DFT (PBEsol) predicts that Hf2SnO6 in P-3m1 (at 5 GPa) has an a of 3.509 Å, a c-axis length of 8.860 Å, a crystal density of 10.05 g/cm3, a nearest-neighbor distance averaged over all atoms of 2.159 Å, a d_min(Sn–first shell) of 2.166 Å and a longest Sn bond length in the first coordination shell of 2.236 Å.
DFT (PBE) gives LiGeNbO5 in Pnma an a of 7.860 Å, a b-axis lattice constant of 6.770 Å, a c-axis length of 7.606 Å, a crystal density of 4.143 g/cm3, a nearest-neighbor distance averaged over all atoms of 1.811 Å and a d_min(O–first shell) of 1.760 Å. In the lab, LiGeNbO5 (Pnma) shows a = 7.738, b = 6.706, c = 7.512 Å (diffraction, on the paper's own axes).
DFT (PBE) predicts that Tl2Ba2CuO6 in Cmce has an a of 5.513 Å, a b-axis lattice constant of 23.84 Å, a c-axis length of 5.580 Å, a crystal density of 7.635 g/cm3, a nearest-neighbor distance averaged over all atoms of 2.152 Å and a d_min(Tl–first shell) of 2.031 Å. When it is measured, a = 5.465, b = 23.246, c = 5.497 Å (diffraction, on the paper's own axes). When Tl2Ba2CuO6 (I4/mmm) is measured, the density is 8.06 g/cm³.
DFT (PBEsol) predicts that rhombohedral Ta7Co6 in R-3m has an a of 4.903 Å, a c-axis length of 25.94 Å, a crystal density of 14.95 g/cm3, a nearest-neighbor distance averaged over all atoms of 2.527 Å, a d_min(Ta–first shell) of 2.498 Å and a longest Ta bond length in the first coordination shell of 3.120 Å.
DFT (PBE) gives rhombohedral ordered In0.5Ga0.5AlO3 in R3 (2 GPa) an a of 5.066 Å, a c-axis length of 13.52 Å, a crystal density of 5.547 g/cm3, a nearest-neighbor distance averaged over all atoms of 1.933 Å, a d_min(Ga–first shell) of 1.934 Å and a longest Ga bond length in the first coordination shell of 2.118 Å.
DFT (PBEsol) predicts that tetragonal ordered LiTa0.5Nb0.5O3 in I4mm (biaxially strained by +1.5% in the (001) plane) has an a of 5.603 Å, a c-axis length of 7.973 Å, a crystal density of 5.091 g/cm3, a nearest-neighbor distance averaged over all atoms of 1.941 Å, a d_min(Li–first shell) of 2.091 Å and a longest Li bond length in the first coordination shell of 2.091 Å.
DFT (PBE) predicts that monoclinic SiO2 in C2 (biaxially strained by -1% in the (001) plane) has an a of 7.587 Å, a b-axis lattice constant of 11.95 Å, a c-axis length of 4.982 Å, a crystal density of 1.924 g/cm3, a nearest-neighbor distance averaged over all atoms of 1.625 Å and a d_min(O–first shell) of 1.613 Å. Experimentally, unstrained SiO2 (amorphous, fused quartz glass) has a density of 2.2 g/cm³ (293 K).
r2SCAN meta-GGA predicts that monoclinic Ta2WCN2 in Pm (uniaxial [001] strain of +3.6%) has an a of 5.168 Å, a b-axis lattice constant of 2.877 Å, a c-axis length of 5.424 Å, a crystal density of 14.03 g/cm3, a nearest-neighbor distance averaged over all atoms of 2.091 Å and a d_min(W–first shell) of 2.149 Å.
rev-vdW-DF2 gives hexagonal ordered W0.5Mo0.5PBr in P-6m2 an a of 3.225 Å, a c-axis length of 12.41 Å, a crystal density of 7.448 g/cm3 and a nearest-neighbor distance averaged over all atoms of 2.551 Å.
DFT (PBE) gives trigonal In4AlGaSb6 in P3m1 (biaxially strained by -2.4% in the (0001) plane) an a of 4.494 Å, a c-axis length of 45.57 Å, a crystal density of 5.362 g/cm3, a nearest-neighbor distance averaged over all atoms of 2.755 Å, a d_min(Ga–first shell) of 2.692 Å and a longest Ga bond length in the first coordination shell of 2.729 Å.
DFT (PBEsol) predicts that In3AlAs4 in R3m has an a of 4.233 Å, a c-axis length of 41.49 Å, a crystal density of 5.192 g/cm3 and a nearest-neighbor distance averaged over all atoms of 2.564 Å.
DFT (PBEsol) gives Zr6CoAlSb in P-6 an a of 7.767 Å, a c-axis length of 3.465 Å, a crystal density of 6.926 g/cm3 and a nearest-neighbor distance averaged over all atoms of 2.768 Å.
DFT (PBE) gives trigonal GaAl2PAs2 in P3m1 (biaxially strained by +1.5% in the (0001) plane) an a of 4.063 Å, a c-axis length of 9.734 Å, a crystal density of 3.634 g/cm3, a nearest-neighbor distance averaged over all atoms of 2.445 Å, a d_min(As–first shell) of 2.482 Å and a longest As bond length in the first coordination shell of 2.491 Å.
DFT (PBEsol) predicts that monoclinic ordered In0.125Ga0.75Al0.125N in Pm (biaxially strained by -0.5% in the (010) plane) has an a of 5.199 Å, a b-axis lattice constant of 3.221 Å, a c-axis length of 11.12 Å, a crystal density of 5.993 g/cm3, a nearest-neighbor distance averaged over all atoms of 1.937 Å and a d_min(In–first shell) of 2.088 Å.
PBE+D3(BJ) gives In6TeSSe4 in Cm (-1.2% biaxial strain in the (001) plane) an a of 11.73 Å, a b-axis lattice constant of 4.104 Å, a c-axis length of 14.02 Å, a crystal density of 6.114 g/cm3, a nearest-neighbor distance averaged over all atoms of 2.678 Å and a d_min(S–first shell) of 2.580 Å.
r2SCAN meta-GGA gives HfTa2NbO8 in Imm2 (-1% uniaxial strain along [010]) an a of 6.798 Å, a b-axis lattice constant of 6.870 Å, a c-axis length of 6.122 Å, a crystal density of 8.843 g/cm3, a nearest-neighbor distance averaged over all atoms of 2.007 Å and a d_min(Ta–first shell) of 1.942 Å.